## BiLaO6Sc2 [I-42m, #121]
DFT-PBE results
volume: 13.4 Å³ per atom

## ClH2LiO [Cmcm, #63], +1.5% equibiaxial strain in (100)
DFT-PBE results
volume: 11.8 Å³ per atom
measured: unstrained ClH2LiO (Cmcm): volume 11.26 Å³/atom (173 K, diffraction)

## BInN2 [P-6m2, #187]
rev-vdW-DF2 results
volume: 12.8 Å³ per atom

## Ag3In [Fm-3m, #225]
DFT-PBEsol results
volume: 17.8 Å³ per atom
measured: Ag3In (Pm-3m): volume 17.79 Å³/atom (diffraction)

## KLaSi4 [Pmmm, #47], +3% equibiaxial strain in (100)
MACE-MPA-0 (machine-learned potential) results
volume: 23.3 Å³ per atom

## CdCu5O6 [Cm, #8]
DFT (LDA) results
volume: 11.3 Å³ per atom

## N2OTi2 [Cmc21, #36], +1% uniaxial deformation along [100]
DFT (LDA) results
volume: 15.9 Å³ per atom

## lithium gallate [Cmmm, #65]
PBEsol+D3(BJ) results
volume: 11.4 Å³ per atom
measured: LiGaO2 (Pna21): volume 10.75 Å³/atom (diffraction)

## GeSi5 [C2/m, #12], +3.6% equibiaxial strain in (100)
DFT-PBEsol results
volume: 21.4 Å³ per atom

## GaInTe3 [P63/mmc, #194]
DFT-PBEsol results
volume: 31.3 Å³ per atom

## monoclinic sodium hydroxide, -2% equibiaxial strain in (001)
DFT (r2SCAN) results
volume: 10.2 Å³ per atom
measured: unstrained NaOH (P21/m): volume 10.98 Å³/atom (diffraction)

## Cd4S3Se [P3m1, #156], 2 GPa
DFT-PBE results
volume: 26.0 Å³ per atom

## beta-quartz silica, -1.5% uniaxial deformation along [1-100]
non-SCC DFTB (tight binding) results
volume: 12.9 Å³ per atom
measured: unstrained SiO2 (P6222): volume 13.23 Å³/atom (diffraction)

## MoS2Se2W [P3m1, #156], +1% equibiaxial strain in (0001)
PBE+D3(BJ) results
volume: 18.7 Å³ per atom

## CuAu-I-type AsGa2Sb
CHGNet 0.3.0+D3(BJ) (machine-learned potential) results
volume: 25.2 Å³ per atom

## AgCoZn2 [P4/mmm, #123], -0.5% equibiaxial strain in (001)
DFT-PBE results
volume: 14.0 Å³ per atom

## GaInO6Zn3 [R3m, #160], +2.4% equibiaxial strain in (0001)
MACE-MPA-0+D3(BJ) (machine-learned potential) results
volume: 12.4 Å³ per atom

## AlGaP2 [R3m, #160], -3.6% equibiaxial strain in (0001)
DFT (LDA) results
volume: 18.8 Å³ per atom

## Al4CuNi3 [R-3m, #166], +2% equibiaxial strain in (0001)
SevenNet-l3i5 (machine-learned potential) results
volume: 12.6 Å³ per atom

## MnO7Si2Sr [Cmcm, #63]
PBE+U results
volume: 12.7 Å³ per atom

## Ag2AlGaO4 [P2/m, #10], 7.5 GPa
DFT-PBE results
volume: 11.4 Å³ per atom

## α-O4SnW, +2% equibiaxial strain in (100)
PET-OMAD-S (machine-learned potential) results
volume: 14.0 Å³ per atom
measured: unstrained O4SnW (Pnna): volume 13.65 Å³/atom (diffraction)

## γ-copper(I) bromide [F-43m, #216]
DFT (r2SCAN) results
volume: 22.6 Å³ per atom
measured: volume 23.09 Å³/atom (diffraction)

## lithium barium fluoride [Pm-3m, #221]
MACE-MPA-0+D3(BJ) (machine-learned potential) results
volume: 12.8 Å³ per atom

## PbSn2C3 [P3m1]
SevenNet-0 (machine-learned potential) results
volume: 17.1 Å³ per atom

## Ge3Si5Sn4 [Cm, #8], 8 GPa
DFT-PBE results
volume: 24.8 Å³ per atom

## AgSbF2Br2 [P4mm], -0.5% biaxial strain in the (001) plane
DFT (LDA) results
remark: doubtful: it relaxed to a cell whose proportions differ from the given one's by over 8%
volume: 18.1 Å³ per atom

## disilicon dinitride oxide [Cmc21, #36], -2.4% equibiaxial strain in (001)
PET-OMat-S (machine-learned potential) results
volume: 11.6 Å³ per atom
measured: unstrained Si2N2O (Cmc21): volume 11.70 Å³/atom (diffraction)

## In3Na5O4 [I4/mmm, #139]
PBE+D4 results
volume: 17.5 Å³ per atom

## thallium chloride [Pm-3m, #221]
DFT (r2SCAN) results
volume: 28.2 Å³ per atom
measured: volume 29.68 Å³/atom (diffraction)

## HfNZr [Pm, #6], +0.75% equibiaxial strain in (001)
DFT-PBEsol results
volume: 15.5 Å³ per atom

## germanium monosulfide [Cmcm, #63]
DFT (LDA) results
volume: 18.4 Å³ per atom
measured: GeS (Pnma): volume 20.48 Å³/atom (diffraction)